[PET-OMat-S (machine-learned potential)] Nb2Co3Ag (Ama2): mean atomic volume = 14.2 Å³ per atom
[vdW-DF2] CdBe3Te4 (#121): mean atomic volume = 27.4 Å³ per atom
[GGA-PBEsol] YMn3Al4O12 (Im-3) (remark: not the ground state): mean atomic volume = 9.2 Å³ per atom
[GGA-PBEsol] Pt5Ni (#6): mean atomic volume = 14.5 Å³ per atom
[AM05] Na2AgCl3 (#139): mean atomic volume = 22.2 Å³ per atom
[GGA-PBEsol] Ta2WMn (Fm-3m): mean atomic volume = 15.3 Å³ per atom
[GGA-PBEsol] La4Ir8Si3Ge5 (#5): mean atomic volume = 17.9 Å³ per atom
[rev-vdW-DF2] Ti2SiF2 (P-3m1): mean atomic volume = 12.9 Å³ per atom
[GGA-PBEsol] Cs2ThI6 (#164): mean atomic volume = 46.1 Å³ per atom
[MACE-MPA-0 (machine-learned potential)] HgZn2S3 (#44): mean atomic volume = 22.2 Å³ per atom
[MACE-MPA-0 (machine-learned potential)] EuAgCuGe2 (#22): mean atomic volume = 19.9 Å³ per atom
[EAM (force field)] TiCoPt2Al2 (#6) (remark: doubtful: it relaxed to a cell whose proportions differ from the given one's by over 8%): mean atomic volume = 14.9 Å³ per atom
[r²SCAN] Ti12Mo2FeNi (#65): mean atomic volume = 15.8 Å³ per atom
[MACE-MPA-0 (machine-learned potential)] In2Al2PSbAs2 (#35): mean atomic volume = 27.0 Å³ per atom
[GGA-PBEsol] Sb4As2S3 (#12): mean atomic volume = 24.8 Å³ per atom
[PET-OMat-S+D3(BJ) (machine-learned potential)] SrCa5Se6 (C2/m): mean atomic volume = 26.2 Å³ per atom
[GGA-PBEsol] Ta6Mo2W3Co (Immm): mean atomic volume = 16.1 Å³ per atom
[MACE-MPA-0 (machine-learned potential)] Nb (#227): mean atomic volume = 19.0 Å³ per atom; vs observed: Nb (Im-3m): volume 17.98 Å³/atom (diffraction)
[MACE-MPA-0+D3(BJ) (machine-learned potential)] CuSbSTe (C2/m): mean atomic volume = 23.8 Å³ per atom
[PET-OMat-S (machine-learned potential)] In6Ga4AsP5Sb4 (#5): mean atomic volume = 28.1 Å³ per atom
[r²SCAN] Fe2NiGa (F-43m): mean atomic volume = 11.7 Å³ per atom; vs observed: Fe2NiGa (Fm-3m): volume 12.07 Å³/atom (diffraction)
[GGA-PBEsol] SrAgAl6 (#123): mean atomic volume = 20.4 Å³ per atom
[GGA-PBEsol] Sb2Se3 (P21/m): mean atomic volume = 28.4 Å³ per atom; vs observed: Sb2Se3 (Pnma): volume 26.92 Å³/atom (diffraction)
[r²SCAN] InGa3P2Sb2 (#5): mean atomic volume = 25.5 Å³ per atom
[GGA-PBEsol] Sc3RuGa2Al3 (#189): mean atomic volume = 17.3 Å³ per atom
[SG4] Zr3Ni4Ge4 (#71): mean atomic volume = 14.7 Å³ per atom
[GGA-PBEsol] Sn3GeC4 (Cm) (remark: doubtful: it relaxed to a cell whose proportions differ from the given one's by over 8%): mean atomic volume = 20.8 Å³ per atom
[r²SCAN] RbK2OsO4 (#119): mean atomic volume = 18.5 Å³ per atom
[GGA-PBEsol] NaLiScSbS4 (#10): mean atomic volume = 19.8 Å³ per atom
[r²SCAN] MgOsO4 (#65): mean atomic volume = 10.8 Å³ per atom
[GGA-PBEsol] CeTiGe (#129): mean atomic volume = 20.6 Å³ per atom
[MACE-MPA-0 (machine-learned potential)] TiVWMn (#216): mean atomic volume = 14.1 Å³ per atom